DFT results

Si3Ge5O16 [P1] by vdW-DF2 → hole mass (harmonic mean over directions) 3.886 m_e
Ni-Cu-In compound Ni3CuIn2 [P3m1], with the lattice vectors of Au3CuIn2 by HSE06 (remark: doubtful: a control may not isolate what it is meant to, or may not be quite as described) → density of states within about 0.2 eV of the Fermi level 0.341 states/eV per atom, spin polarisation near the Fermi level -1.73 %, largest spin moment on one atom 0.811 μB
lithium silver carbide (LiAgC2) [P-6m2], +1.5% biaxial strain parallel to (0001) by HSE06 → mean electron mass 0.36 electron masses
Ba4SrCaN2Bi2 [Cmmm] by LAK → calculated band gap 0.00 eV
Li2HgSiSeTe3 [P1] by LDA → calculated smallest direct gap 0.808 eV
Ta7Mo [I4/mmm], +1% biaxial strain in the (001) plane by EAM (force field) → energy relative to the unstrained cell 2.618 meV/atom, mean in-plane stress, positive in tension 2.378 GPa
magnesium mercury zinc sulfide (Mg2HgZnS4) [Cm], +3% biaxial strain parallel to (010) by PET-OMat-S (machine-learned potential) → energy relative to the unstrained cell 12.40 meV/atom, mean in-plane stress, positive in tension 2.841 GPa
Cs3RbOCl2 [Immm] by MACE-MPA-0 (machine-learned potential) (remark: without LO-TO splitting) → top optical phonon 204 cm⁻¹
GeH4 [I-43m] by r2SCAN0 → calculated smallest direct gap 8.592 eV, median energy of the optical transitions 10.31 eV
BaZnGe2O6 [R-3] by WC → lowest optical phonon at the zone centre (negative if imaginary) 64.16 cm⁻¹
magnesium cadmium tin oxide (MgCdSn2O4) [Pmm2] by HSE06+D3 → calculated smallest direct gap 0.934 eV, median energy of the optical transitions 4.450 eV
Co-Ni-Pd compound Co4Ni3Pd [P-6m2] by PBEsol → net moment 1.12 μB per atom
Ti-Nb-Ru compound Ti3NbRu2 [P4/mmm] by LDA → density of states within about 0.2 eV of the Fermi level 0.624 states/eV per atom
molybdenum diphosphide (MoP2) [Pa-3] by PBEsol+SOC → calculated band gap 0.00 eV [experimental value: MoP2 (orthorhombic Cmc21): band gap 0 eV (metallic, no gap)]
La5As4Bi [I4/mmm], -3% uniaxial strain along [110] by revTPSS → reflectance at 589 nm 34.88 %, refractive index at 589 nm 3.061, extinction coefficient at 589 nm 1.520, extinction coefficient at 193 nm 2.362
nickel germanide (NiGe) [P2_13], uniaxial strain ∥ [111]: -2% by r2SCAN → calculated band gap 0.00 eV
calcium magnesium platinum germanide (Ca2MgPt4Ge3) [P-4m2] by PBEsol → energy of formation -0.82 eV per atom
cesium indium bismuth iodide (Cs2InBiI6) [Fm-3m], +1.5% biaxial strain parallel to (111) by r2SCAN → energy relative to the unstrained cell 1.050 meV/atom, mean in-plane stress, positive in tension 0.236 GPa
niobium molybdenum telluride (NbMoTe4) [P-3m1] by PET-OMat-S (machine-learned potential) (remark: doubtful: it includes the strain energy of another functional's geometry) → energy of formation -0.35 eV per atom
CdMg2S2Se [R3m] by PBEsol → energy of formation -1.10 eV per atom
ScInN2 [P3m1] by WC → calculated band gap 0.96 eV
strontium chromium fluoride (SrCrF6) [R-3m] by r2SCAN → lattice constant a 7.103 Å, lattice constant c 6.843 Å, density 4.226 g/cm³, mean distance to the nearest neighbour 1.931 Å [experimental value: a = 7.109, c = 6.863 Å]
Ta4ReTe10 [Cm], +2% biaxial strain in the (001) plane, other dimensions held by HSE06 → density of states within about 0.4 eV of the Fermi level 0.357 states/eV per atom
In3Ga4BSb8 [P3m1] by PET-OMAD-S (machine-learned potential) → lowest optical phonon at the zone centre (negative if imaginary) 19.47 cm⁻¹